Q: What does HSE06 give for CuNiSb (space group F$\bar{4}$3m)?
A: The average volume per atom is 16.1 Å3/atom.

Task: estimate the MEAM (force field) result for zinc-blende aluminium nitride (uniaxial [001] strain of +4.5%).
Answer: average volume per atom 10.5 Å3/atom
In experiments on unstrained AlN (P63mc), the volume is 10.43 Å³/atom (diffraction).

Q: What does HSEsol give for IrNi$_{2}$GaB (space group P4/mmm)?
A: The average volume per atom is 11.4 Å3/atom.

Q: What does WC give for BaAgIn$_{2}$ (space group R3m)?
A: The average volume per atom is 29.8 Å3/atom.

Task: estimate the PBEsol result for ZnBe4Se2Te3 (space group I-4m2).
Answer: average volume per atom 21.0 Å3/atom

Task: estimate the PBEsol result for Ta$_{2}$Nb$_{2}$Pt (space group Cm).
Answer: average volume per atom 17.0 Å3/atom

Q: What does TM give for chalcopyrite BeGeN$_{2}$ (+1.6% isotropic strain within the (001) plane)?
A: The average volume per atom is 9.4 Å3/atom.

Q: What does SevenNet-0 (machine-learned potential) give for lithium metagermanate (space group P2$_{1}$2$_{1}$2$_{1}$)?
A: The average volume per atom is 11.5 Å3/atom.
Experiment gives Li2GeO3 (Cmc21) a volume of 10.66 Å³/atom (diffraction).